| crystal | symmetry | system | method | result | experiment |
|---|---|---|---|---|---|
| Zn7Cu | Fmmm | - | PBEsol | min. optical phonon freq. at Γ (imag. as negative) 85.89 cm^-1 | - |
| PdFeO2 | R-3m | on the lattice of PdCoO2 | AM05 | near-Fermi-level density of states (DOS, window half-width ≈ 0.2 eV) 1.000 states/eV per atom; ⟨v$_{F}$⟩ 1.570 10⁵ m/s; spin polarisation near the Fermi level -74.21 %; maximum local spin moment 1.103 μ_B | - |
| Ti$_{3}$Ir$_{2}$NiIn$_{2}$Si | Amm2 | ordered Pm structure with 55% unlike-atom pairs | r2SCAN | crystal density 10.00 g cm⁻³; average nearest-neighbor distance ⟨d$_{NN}$⟩ 2.549 angstrom; lattice parameter a 6.114 angstrom; b-axis length 12.62 angstrom; cell length c 7.265 angstrom | - |
| gadolinium cuprate | I4/mmm | - | PBEsol | near-Fermi-level density of states (DOS, window half-width ≈ 0.2 eV) 0.111 states/eV per atom; spin polarisation near the Fermi level 11.45 %; maximum local spin moment 6.772 μ_B | - |
| AsSb2S4 | R-3m | - | rVV10 | near-Fermi-level density of states (DOS, window half-width ≈ 0.2 eV) 0.392 states/eV per atom | - |
| Ti2NiZn5 | I4/mmm | -0.5% biaxial strain in the (110) plane | HSE06 | V/N 14.2 A^3/atom | - |
| Ni$_{2}$SSe | P$\bar{4}$m2 | - | RPA@r²SCAN | enthalpy of formation -0.31 eV/atom | - |
| SrZrN$_{2}$ | I$\bar{4}$2d | under an applied pressure of 1.5 GPa | r2SCAN | V/N 17.5 A^3/atom | - |
| PdPtCu$_{2}$O$_{4}$ | P2/m | -3% uniaxial deformation along [001], cell otherwise fixed | r2SCAN | computed band gap 0.00 eV | - |
| ScBiS3 | P-1 | P-1 order with 75% unlike pairs | r2SCAN | energy per atom referenced to the P21/m atomic arrangement 44.87 meV/atom | - |
| BaGa$_{2}$HfO$_{6}$ | R$\bar{3}$ | - | PBEsol | hole conductivity effective mass (directional harmonic mean) 1.779 mₑ; isotropic shear modulus μ (Hill approximation) 46.72 GPa; Hill-averaged Young's modulus 122.5 GPa; elastic stiffness coefficient c$_{11}$ 231.3 GPa; elastic stiffness coefficient c$_{12}$ 89.65 GPa | - |
| ScY$_{2}$Ga$_{2}$N$_{5}$ | Imm2 | - | HSE06 | computed band gap 2.32 eV | - |
| Ir$_{8}$Ni | I4/mmm | uniaxial strain ε = -0.75% along [100] | r2SCAN | near-Fermi-level density of states (DOS, window half-width ≈ 0.2 eV) 1.037 states/eV per atom; elastic strain energy 1.320 meV/atom; σ (uniaxial, tension positive) -4.168 GPa | - |
| lithium cobalt oxide | P6$_{3}$/mmc | - | AM05 | isotropic shear modulus μ (Hill approximation) 42.94 GPa; Hill-averaged Young's modulus 118.3 GPa; elastic stiffness coefficient c$_{11}$ 346.2 GPa; elastic stiffness coefficient c$_{12}$ 103.4 GPa; elastic stiffness coefficient c$_{13}$ 73.55 GPa | LiCoO2 (R-3m): shear modulus = 80 GPa (pulse-echo ultrasound), Young's modulus = 198 GPa (pulse-echo ultrasound) |
| C$_{4}$H$_{5}$N$_{3}$O$_{2}$ | P1 | - | HSE06+D3 | computed direct band gap 3.388 eV; hole conductivity effective mass (directional harmonic mean) 1.652 mₑ | - |
| Zr3Ga4 | Immm | - | PBEsol | near-Fermi-level density of states (DOS, window half-width ≈ 0.2 eV) 0.475 states/eV per atom | - |